{"compound": "cubic Ra2YMoO6", "space_group": "Fm-3m", "system": "(001) plane strained biaxially by -1.5%", "method": "HSE", "average DOS within approximately ±0.2 eV of the Fermi level [states/eV per atom]": 0.311, "strain energy [meV per atom]": 6.976, "average in-plane normal stress (+ tensile, − compressive) [GPa]": -5.108}
{"compound": "PtSiP2", "space_group": "P-4m2", "system": "on the lattice of NiSiP2", "method": "LDA", "average DOS within approximately ±0.2 eV of the Fermi level [states/eV per atom]": 0.275, "average v_F [10⁵ m/s]": 6.147}
{"compound": "tetragonal NbNi2Cu", "space_group": "P4/mmm", "method": "MGGAC", "average DOS within approximately ±0.2 eV of the Fermi level [states/eV per atom]": 1.018, "average v_F [10⁵ m/s]": 2.811}
{"compound": "orthorhombic YNiAl2", "space_group": "Cmcm", "method": "r2SCAN+rVV10", "remark": "doubtful: the average over energy may be far from the value at the Fermi level itself, and can even change the other way", "average DOS within approximately ±0.2 eV of the Fermi level [states/eV per atom]": 0.403}
{"compound": "NbTa2W3", "space_group": "P-3m1", "method": "r2SCAN+SOC", "average DOS within approximately ±0.2 eV of the Fermi level [states/eV per atom]": 0.785}
{"compound": "tetragonal AlCoB", "space_group": "P4/nmm", "method": "MS-PBEl", "average DOS within approximately ±0.2 eV of the Fermi level [states/eV per atom]": 0.353}
{"compound": "tetragonal In2PtAg", "space_group": "P4/mmm", "method": "HISS", "average DOS within approximately ±0.2 eV of the Fermi level [states/eV per atom]": 0.226}
{"compound": "La3In2Ga", "space_group": "P-3m1", "system": "-1.5% uniaxial strain along [11-20]", "method": "r²SCAN", "average DOS within approximately ±0.2 eV of the Fermi level [states/eV per atom]": 0.500, "strain energy [meV per atom]": 1.279, "uniaxial stress (tension positive) [GPa]": -0.864}
{"compound": "ZrNi2B2", "space_group": "I4/mmm", "method": "GGA-PBEsol", "average DOS within approximately ±0.2 eV of the Fermi level [states/eV per atom]": 0.559, "isotropic shear modulus μ (Hill approximation) [GPa]": 153.8, "Hill Young's modulus E_H [GPa]": 382.9, "elastic constant C11 [GPa]": 392.4, "elastic constant C12 [GPa]": 186.7, "elastic constant C13 [GPa]": 164.2}
{"compound": "hexagonal VFeSb", "space_group": "P63/mmc", "system": "-3% strain applied along the [1-100] axis", "method": "HISS", "average DOS within approximately ±0.2 eV of the Fermi level [states/eV per atom]": 0.385}
{"compound": "tetragonal SRO", "space_group": "I4/mcm", "system": "-1% strain applied along the [001] axis", "method": "mBEEF", "average DOS within approximately ±0.2 eV of the Fermi level [states/eV per atom]": 0.248, "spin polarization near the Fermi level [%]": -95.62, "maximum local spin moment [μB]": 1.404, "strain energy [meV per atom]": 0.988, "uniaxial stress (tension positive) [GPa]": -2.430, "measured": "unstrained SrRuO3 (Pnma): ordered moment = 1.4 μB (for Ru, neutron powder diffraction)"}
{"compound": "TiAu2", "space_group": "I4/mmm", "system": "+2.4% biaxial strain in the (100) plane, other dimensions held", "method": "LDA", "average DOS within approximately ±0.2 eV of the Fermi level [states/eV per atom]": 0.739, "average v_F [10⁵ m/s]": 1.985, "spin polarization near the Fermi level [%]": 27.02, "maximum local spin moment [μB]": 0.318}
{"compound": "tetragonal zirconium diantimonide", "space_group": "I4/mcm", "method": "r²SCAN", "average DOS within approximately ±0.2 eV of the Fermi level [states/eV per atom]": 0.184}
{"compound": "tetragonal Ti5Cu3", "space_group": "P-4m2", "method": "r²SCAN", "remark": "doubtful: the average over energy may be far from the value at the Fermi level itself, and can even change the other way", "average DOS within approximately ±0.2 eV of the Fermi level [states/eV per atom]": 0.888}
{"compound": "orthorhombic vanadium disilicide", "space_group": "Fddd", "system": "keeping the TiSi2 lattice", "method": "HSE", "average DOS within approximately ±0.2 eV of the Fermi level [states/eV per atom]": 0.292}
{"compound": "ZrRh2Li", "space_group": "P4/mmm", "method": "vdW-DF-cx", "average DOS within approximately ±0.2 eV of the Fermi level [states/eV per atom]": 0.442, "average v_F [10⁵ m/s]": 5.107}
{"compound": "tetragonal calcium nickel nitride", "space_group": "P42/mmc", "method": "SOGGA", "average DOS within approximately ±0.2 eV of the Fermi level [states/eV per atom]": 0.445}
{"compound": "cubic TiRh2Zn", "space_group": "Fm-3m", "method": "WC", "average DOS within approximately ±0.2 eV of the Fermi level [states/eV per atom]": 0.163, "average v_F [10⁵ m/s]": 4.477}
{"compound": "cubic LuCu4In", "space_group": "F-43m", "system": "(001) plane strained biaxially by +3.6%", "method": "rev-vdW-DF2", "average DOS within approximately ±0.2 eV of the Fermi level [states/eV per atom]": 0.131, "strain energy [meV per atom]": 19.45, "average in-plane normal stress (+ tensile, − compressive) [GPa]": 5.571}
{"compound": "tetragonal Ti2VAu", "space_group": "P42/mmc", "method": "GGA-PBEsol", "average DOS within approximately ±0.2 eV of the Fermi level [states/eV per atom]": 0.788, "isotropic shear modulus μ (Hill approximation) [GPa]": 92.32, "Hill Young's modulus E_H [GPa]": 234.8, "elastic constant C11 [GPa]": 316.8, "elastic constant C12 [GPa]": 91.47, "elastic constant C13 [GPa]": 95.06}
{"compound": "cubic TiIrCoAl", "space_group": "F-43m", "method": "LDA", "average DOS within approximately ±0.2 eV of the Fermi level [states/eV per atom]": 0.684, "average v_F [10⁵ m/s]": 2.726, "spin polarization near the Fermi level [%]": 1.33}
{"compound": "Ti", "space_group": "P6/mmm", "system": "-1.5% uniaxial strain along [0001]", "method": "optB88-vdW", "average DOS within approximately ±0.2 eV of the Fermi level [states/eV per atom]": 1.056, "average v_F [10⁵ m/s]": 2.128, "strain energy [meV per atom]": 2.736, "uniaxial stress (tension positive) [GPa]": -3.484}
{"compound": "rhombohedral Pb5Ge3Si2", "space_group": "R3m", "method": "AM05", "average DOS within approximately ±0.2 eV of the Fermi level [states/eV per atom]": 0.408}
{"compound": "Ca3NiAl3Si2", "space_group": "P-62m", "method": "r²SCAN", "remark": "doubtful", "average DOS within approximately ±0.2 eV of the Fermi level [states/eV per atom]": 0.440}